Simulation summary

We ran DFT (PBEsol) on Mn3AlTe6 (Pm) (at 3 GPa) and found that its unit-cell parameter a is 6.719 Å, its b lattice parameter is 3.874 Å, its cell parameter along the c axis is 9.313 Å, its ρ is 6.703 g/cm³, its average nearest-neighbor distance is 2.618 Å and its shortest Te nearest-neighbour distance is 2.543 Å.
When Hg₂S₇Zn₅ (I4̄m2, #119) (biaxially strained by -1% in the (001) plane) is calculated with HSE06 hybrid DFT, the unit-cell parameter a is 3.877 Å, the cell parameter along the c axis is 39.81 Å, the ρ is 5.285 g/cm³, the average nearest-neighbor distance is 2.392 Å, the shortest S nearest-neighbour distance is 2.349 Å and the longest S–X distance (X = first-shell neighbor) is 2.538 Å.
We ran r2SCAN+rVV10 on C₃Ge₂Si₄Sn (Imm2, #44) and found that its unit-cell parameter a is 3.116 Å, its b lattice parameter is 3.226 Å, its cell parameter along the c axis is 31.79 Å, its ρ is 4.285 g/cm³, its average nearest-neighbor distance is 2.025 Å and its shortest Si nearest-neighbour distance is 1.803 Å.
We ran r2SCAN meta-GGA on GaInSTe (Ima2, #46) (at a pressure of 6 GPa) and found that its unit-cell parameter a is 6.620 Å, its b lattice parameter is 7.450 Å, its cell parameter along the c axis is 7.629 Å, its ρ is 6.076 g/cm³, its average nearest-neighbor distance is 2.706 Å and its longest Ga–X distance (X = first-shell neighbor) is 3.310 Å.
We ran r2SCAN+rVV10 on Al₂In₄N₃Sb₃ (P3m1, #156) (at a pressure of 1 GPa) and found that its unit-cell parameter a is 3.283 Å, its cell parameter along the c axis is 25.93 Å, its ρ is 6.316 g/cm³, its average nearest-neighbor distance is 2.313 Å, its shortest In nearest-neighbour distance is 2.085 Å and its longest In–X distance (X = first-shell neighbor) is 2.258 Å.
When Ca₂CuGeNi₃Si (P3m1, #156) is calculated with r2SCAN meta-GGA, the unit-cell parameter a is 4.029 Å, the cell parameter along the c axis is 9.865 Å, the ρ is 5.035 g/cm³ and the average nearest-neighbor distance is 2.474 Å.
When AlGaHgNi₃ (Pmmm, #47) (biaxially strained by +1% in the (001) plane) is calculated with r2SCAN meta-GGA, the unit-cell parameter a is 2.965 Å, the b lattice parameter is 5.810 Å, the cell parameter along the c axis is 9.114 Å, the ρ is 10.01 g/cm³, the average nearest-neighbor distance is 2.507 Å and the shortest Ga nearest-neighbour distance is 2.438 Å.
When CaSb (P6₃/mmc, #194) (biaxially strained by +4.5% in the (0001) plane) is calculated with r2SCAN meta-GGA, the unit-cell parameter a is 5.007 Å.
When InGaAl3Sb5 (Cm) is calculated with r2SCAN meta-GGA, the unit-cell parameter a is 22.94 Å, the b lattice parameter is 4.417 Å, the cell parameter along the c axis is 6.247 Å, the ρ is 4.768 g/cm³, the average nearest-neighbor distance is 2.683 Å and the interaxial angle β in the conventional cell is 105.8 deg.
We ran DFT (PBEsol) on Co₇Mn₆ (R3̄m, #166) (at a pressure of 4 GPa) (remark: doubtful: the cells may be in different spin or electronic states, so their differences needn't come from the stated change) and found that its unit-cell parameter a is 4.495 Å, its cell parameter along the c axis is 23.67 Å, its ρ is 8.925 g/cm³, its average nearest-neighbor distance is 2.277 Å, its shortest Co nearest-neighbour distance is 2.230 Å and its longest Co–X distance (X = first-shell neighbor) is 2.696 Å.
We ran HSE06 hybrid DFT on Al₂Ga₂NP₃ (Cm, #8) (biaxially strained by +1% in the (100) plane) and found that its unit-cell parameter a is 12.17 Å, its b lattice parameter is 3.700 Å, its cell parameter along the c axis is 6.433 Å, its ρ is 3.505 g/cm³, its average nearest-neighbor distance is 2.156 Å and its shortest Al nearest-neighbour distance is 1.946 Å.
We ran r2SCAN+D3(BJ) on Br₄CuIn (C2/m, #12) (biaxially strained by +2.4% in the (100) plane) and found that its unit-cell parameter a is 12.46 Å, its b lattice parameter is 3.972 Å, its cell parameter along the c axis is 6.796 Å, its ρ is 5.002 g/cm³, its average nearest-neighbor distance is 2.675 Å and its shortest Cu nearest-neighbour distance is 2.696 Å.
When Au₂Bi₂In (P6₃/mmc, #194) (at a pressure of 2 GPa) is calculated with r2SCAN meta-GGA, the unit-cell parameter a is 4.705 Å, the cell parameter along the c axis is 13.38 Å, the ρ is 12.00 g/cm³, the average nearest-neighbor distance is 2.847 Å, the shortest In nearest-neighbour distance is 3.038 Å and the longest In–X distance (X = first-shell neighbor) is 3.038 Å.
When BeZnHg3Te5 (Pm) is calculated with HSE06 hybrid DFT, the unit-cell parameter a is 7.716 Å, the b lattice parameter is 4.449 Å, the cell parameter along the c axis is 18.46 Å, the ρ is 6.958 g/cm³, the average nearest-neighbor distance is 2.659 Å and the interaxial angle β in the conventional cell is 98.14 deg.
We ran DFT (PBEsol) on CoGe₂Ni₂Ti (P4mm, #99) and found that its unit-cell parameter a is 3.576 Å, its cell parameter along the c axis is 6.050 Å, its ρ is 7.929 g/cm³ and its average nearest-neighbor distance is 2.396 Å.
We ran HSE06+D3 on C₄H₆N₂O₄ (P1̄, #2) (at a pressure of 1 GPa) and found that its unit-cell parameter a is 5.402 Å, its b lattice parameter is 6.962 Å, its cell parameter along the c axis is 8.060 Å, its ρ is 1.787 g/cm³ and its average nearest-neighbor distance is 1.130 Å. In the lab, C4H6N2O4 (P-1) shows a = 5.503, b = 7.058, c = 8.272 Å (single crystal, 150 K, single-crystal X-ray diffraction, on the paper's own axes).